DFT results

When the (0001) facet of BaMo3Te3 (space group No. 176) (9.1 Å film) is calculated with r2SCAN meta-GGA, the vacuum work function is 3.33 eV.
When the point defect V_Ca[0] in CaMg2Rh (space group No. 63) (32-atom cell, from the pure elements) is calculated with HSE06 hybrid DFT (remark: doubtful: it includes the strain energy of another functional's geometry), the energy of formation is 2.51 eV.
When the point defect Te_Se[0] (site 2 of 3) in ordered Y2Se2.5Te0.5 (space group No. 12) (30-atom cell, from the pure elements) is calculated with optB88-vdW (remark: doubtful: it includes the strain energy of another functional's geometry), the energy of formation is 0.62 eV.
When the point defect V_As[0] in Co3NiAs3S5 (space group No. 146) (24-atom cell) is calculated with HSEsol, the M_tot per cell is 3 Bohr magnetons and the largest local magnetic moment (spin contribution) is 1.469 Bohr magnetons.
When Zr3RuZn2 (space group P-3m1) is calculated with DFT (PBEsol), the calculated highest occupied to lowest unoccupied eigenvalue gap is 0.000 eV.
Experiment gives FeB (Pnma) an ordered moment of 1.1 μB (for Fe, 4 K, magnetisation). We ran MS0 on FeB (space group No. 63) and found that its density of states within about 0.4 eV of the Fermi energy is 0.447 states/eV per atom, its spin polarization P close to the Fermi level is -34.05 % and its largest local magnetic moment (spin contribution) is 1.773 Bohr magnetons.
We ran r2SCAN meta-GGA on CuAg3O4 (space group No. 69) and found that its compression modulus is 122 GPa.
When the (11-20) facet of ordered Hg0.5Zn0.5O (space group No. 166) (6.4 Å film) is calculated with DFT-LDA, the VBM depth below vacuum is 6.09 eV.
We ran DFT (PBEsol) on the point defect Pb_V in zircon-type GdVO4 (1 in 6) and found that its M_tot per cell is 41 Bohr magnetons and its largest local magnetic moment (spin contribution) is 6.881 Bohr magnetons.
We ran PET-MAD-S 1.6+D3(BJ) (machine-learned potential) on Cd4Hg3ZnS8 (space group No. 6) and found that its formation energy per atom is -0.65 eV per atom.
When Hf4RuZn3 (space group No. 123) is calculated with DFT (PBEsol) (remark: without LO-TO splitting), the highest Γ-point phonon frequency is 183 1/cm.
We ran DD-RSH-CAM on a neutral Ga vacancy in Na2Ga2SSe3 (space group C2) (48-atom cell) and found that its calculated largest gap near EF is 1.878 eV, its M_tot per cell is 1 Bohr magnetons and its largest local magnetic moment (spin contribution) is 0.354 Bohr magnetons.
When the point defect Ge_Te[0] (site 10 of 10) in Ge4Bi3InTe10 (space group No. 6) (36-atom cell) is calculated with r2SCAN+rVV10, the mean outward displacement of first-shell atoms from the defect site is -0.190 angstrom and the maximum host-atom displacement Δr_max is 0.281 angstrom.
Measurements on MoAl5 (P6322) find a = 4.912, c = 8.86 Å (diffraction). When MoAl5 (space group No. 182) is calculated with r2SCAN meta-GGA, the cell parameter a is 4.873 angstrom and the unit-cell parameter c is 8.832 angstrom.
We ran r2SCAN meta-GGA on the (100) surface of KNaMoO2F4 (space group P4/nmm) (12.0 Å film) (remark: doubtful: the cells may differ in a second way, such as a distortion that only some of them made, so their differences needn't come from the stated change) and found that its CBM depth below vacuum is 4.18 eV.
When SnGe5Se3Te3 (space group No. 8) is calculated with r2SCAN meta-GGA, the cell parameter a is 14.81 angstrom, the length of lattice vector b is 4.108 angstrom and the unit-cell parameter c is 12.00 angstrom.